First-principles data

Within r2SCAN meta-GGA, the (110) surface of NbAlC (P4/nmm) (6.6 Å film) is found to have a mean distance to the nearest neighbour of 2.072 Å, a distance between the film's outermost nuclei of 4.652 Å and a shortest distance between two atoms of 2.011 Å. Within HSE06 hybrid DFT, a (001) slab of Au2Ag3 intermetallic (C2/m) (9.1 Å film) is found to have a calculated band gap of 0.00 eV. Within r2SCAN meta-GGA, La2S3 (R-3c) is found to have a volume of 29.7 Å³ per atom. Experimentally, La2S3 (Pnma) has a volume of 25.78 Å³/atom (diffraction). Within DFT (PBEsol), a (10-10) slab of TiPdAl intermetallic (P6_3/mmc) (3.8 Å film) is found to have a density of states within about 0.2 eV of the Fermi level of 1.416 states/eV per atom. Within r²SCAN+rVV10, a Cu-on-Zn substitution in Cd4ZnO5 (cadmium zinc oxide) (R3m) (1 in 4) is found to have a substitution energy of 2.41 eV. Within SOGGA, the neutral Nb vacancy (site 3 of 3) in TiNb5C3 (titanium niobium carbide) (R3) (36-atom cell, from the pure elements) (remark: doubtful: it includes the strain energy of another functional's geometry) is found to have a formation energy of 5.42 eV. Within HISS, HfRuSb (F-43m) is found to have a calculated band gap of 0.00 eV. Within HSE06 hybrid DFT, BaSrBiAt (R3m) is found to have a lattice constant a of 5.058 Å, a lattice constant c of 24.82 Å, a density of 5.833 g/cm³, a mean distance to the nearest neighbour of 3.468 Å and a shortest distance between two atoms of 3.342 Å. A neutral H interstitial in NiMoF6 (R-3) (32-atom cell) was studied in r²SCANh, where its calculated widest gap near the Fermi level equals 0.928 eV, its calculated gap between filled and empty levels equals 0.000 eV, its net spin moment of the cell equals 1 μB and its largest spin moment on one atom equals 2.147 μB. Cd2Hg2SSe3 (P3m1) was studied in DFT (PBEsol), where its bulk modulus equals 53 GPa. A Nb-on-Ta substitution (next to 4 S and 2 Se) in Ta3MoS6Se2 (Imm2) (1 in 6) was studied in r²SCAN+D3(BJ), where its lattice constant a equals 3.323 Å, its lattice constant b equals 24.48 Å, its lattice constant c equals 5.756 Å, its mean distance from the doped site to its 6 nearest neighbours equals 2.500 Å and its change in volume per atom equals -0.132 %. Mn3Co5 intermetallic (Pmm2) was studied in DFT (PBEsol) (remark: doubtful), where its Poisson's ratio (Hill average) equals 0.263, its longitudinal speed of sound in a polycrystal equals 7.014 km/s, its transverse speed of sound in a polycrystal equals 3.981 km/s and its elastic Debye temperature equals 608.2 K. Within HSE06 hybrid DFT, the (11-20) surface of Sc4Pd2AuIn (R-3m) (7.1 Å film) (remark: doubtful: it includes the strain energy of another functional's geometry) is found to have a surface energy of 1.18 J/m². Ru substituting for Ir in Nb2Ir2GaBi (Fdd2) (1 in 8) was studied in DFT (PBEsol), where its calculated widest gap near the Fermi level equals 0.332 eV and its calculated gap between filled and empty levels equals 0.000 eV. Within MACE-MPA-0 (machine-learned potential), Ni2GaS3 (nickel gallium sulfide) (Cc) is found to have a volume of 17.6 Å³ per atom. Within vdW-DF2, Rb4Ag2As2SeS7 (P1) (far pair) (remark: doubtful: it includes the strain energy of another functional's geometry) is found to have an interaction energy of the pair (negative for attraction) of 0.020 eV.